First-principles data

InGaN2 in Cm, monoclinic, carbon incorporated on the nitrogen sublattice (site 6 of 6), on 1 of 18 sublattice sites | r2SCAN+D3(BJ) | net spin magnetisation per cell: 1 Bohr magnetons | largest atomic spin magnetic moment: 0.364 Bohr magnetons
orthorhombic PtSi in Pnma, orthorhombic | PBEsol | lattice parameter a: 5.573 Å | unit cell dimension b: 3.609 Å | lattice parameter c: 5.923 Å | crystal density: 12.44 g cm⁻³ | average nearest-neighbor distance: 2.420 Å | shortest nearest-neighbor distance: 2.420 Å [experiment: a = 5.61, b = 3.6, c = 5.95 Å (powder, X-ray diffraction, on the paper's own axes), density = 12.394 g/cm³ (MnP type, X-ray density)]
ZrTiN2 in P-6m2 | PBE | density of states N(E) averaged over approximately E_F ± 0.4 eV: 0.292 states/eV per atom
InAl3N4(010) surface in Cm, monoclinic, slab thickness = 8.0 Å | HSE03 | calculated minimum direct band gap: 2.525 eV
Pt2AuGa3 in C2 | PBEsol | formation energy per atom: -0.4 eV atom⁻¹
Ru2IrNi2Al5 in P4mm, tetragonal | PBEsol | formation energy per atom: -0.7 eV atom⁻¹
Ta3Ge2Si4 in C2 | PBEsol | density of states N(E) averaged over approximately E_F ± 0.4 eV: 0.310 states/eV per atom
CuPt-type PtAg(11-20) surface, slab thickness = 6.9 Å | PBEsol | work function: 4.6 eV
wurtzite MgTe, neutral tellurium vacancy, 36-atom supercell | r2SCAN | mean radial displacement of the defect's first coordination shell (positive outward): -0.351 Å | largest displacement magnitude among host-lattice atoms: 0.467 Å
Na2ReI6 in R-3 | rev-vdW-DF2 | calculated band gap E_g: 0.5 eV
Li4NH in I41/a, tetragonal | PBEsol | volume: 9 A^3/atom [experiment: volume = 9.79 Å³/atom (293 K, diffraction)]
Sc2GaN3 in I4/mmm, tetragonal | PBEsol | lattice parameter a: 3.126 Å | lattice parameter c: 13.15 Å
Sc2Ge2Te5 in P-3m1, trigonal, neutral interstitial germanium, vs. pure elements, 36 atoms/cell | rev-vdW-DF2 | E_f: 1.1 eV
CdZnGa4O8 in F-43m, cubic, neutral oxygen vacancy (next to 1 Cd and 3 Ga), 28-atom supercell | PBEsol | mean radial displacement of the defect's first coordination shell (positive outward): -0.133 Å | largest displacement magnitude among host-lattice atoms: 0.596 Å
GeSiO4 in Cc, monoclinic | r2SCAN | calculated widest DOS gap near the Fermi level E_F: 4.823 eV | calculated energy of the lowest unoccupied state relative to the highest occupied state: 4.823 eV
YBi2SbS6 in Cm, monoclinic | PET-OMAD-S+D3(BJ) (machine-learned potential) | volume: 24 A^3/atom
YCuAsP(100) surface in P4/nmm, tetragonal, slab thickness = 3.8 Å | PBEsol | average nearest-neighbor distance: 2.457 Å | slab thickness d between the centres of the outermost atoms: 2.984 Å | shortest nearest-neighbor distance: 2.288 Å
Rb2SiF6(110) surface in Fm-3m, cubic, slab thickness = 9.1 Å | optB88-vdW | EA: 1.3 eV
CuNiAl2 in P4/mmm, tetragonal | PBEsol (remark: doubtful: it includes the strain energy of another functional's geometry) | ΔE_mix vs. Pm-3m NiAl and Pm-3m CuAl: -34.83 meV per atom
Hf2V2CN3(010) surface in C2/m, monoclinic, slab thickness = 7.7 Å | r2SCAN | work function: 3.6 eV
half-Heusler MgCuBi in F-43m, cubic | rSCAN | density of states N(E) averaged over approximately E_F ± 0.4 eV: 0.150 states/eV per atom
CoAl6 in C2/m, monoclinic | EAM (force field) | incompressibility: 84 GPa
Zn2Te3O8 in C2/c | PBEsol | volume: 15 A^3/atom [experiment: volume = 14.82 Å³/atom (diffraction)]
Sb4Se3Te3 in C2/m, monoclinic | PBEsol | lowest optical-branch frequency at the BZ center (negative for an imaginary mode): 34.88 cm⁻¹
fluorite-type LuH2, yttrium incorporated on the lutetium sublattice, on 1 of 8 sublattice sites | r2SCAN+SOC | density of states N(E) averaged over approximately E_F ± 0.4 eV: 0.186 states/eV per atom
Ca2GaSb(010) surface in Amm2, orthorhombic, slab thickness = 6.9 Å | PBEsol | density of states N(E) averaged over approximately E_F ± 0.2 eV: 0.474 states/eV per atom
HfNF(100) surface in Pmn21, orthorhombic, slab thickness = 5.0 Å | optB88-vdW | E_surf: 2.2 J/m²
rocksalt HfC(001) surface in Fm-3m, cubic, slab thickness = 9.3 Å | WC (remark: doubtful: it includes the strain energy of another functional's geometry) | E_surf: 2.0 J/m² [experiment: HfC (phase not stated): mean surface energy = 1.825 J/m² (1773 K, multiphase equilibrium)]
In4B2AsP5 in Cm, monoclinic | HSE06 | calculated band gap E_g: 0.9 eV
SnGeSi in P3m1, trigonal, phosphorus incorporated on the silicon sublattice (site 2 of 4), on 1 of 12 sublattice sites | PBEsol (remark: doubtful) | substitutional energy: 0.2 eV
In2SeS in P3m1, sheet, 3 layers | PET-OMat-S+D3(BJ) (machine-learned potential) | energy of cleavage: 0.3 J/m²
Pt2Pd4Si3 in Amm2, orthorhombic, antimony incorporated on the silicon sublattice (next to 5 Pd and 4 Pt), with 16.7% antimony | PBE | density of states N(E) averaged over approximately E_F ± 0.4 eV: 0.210 states/eV per atom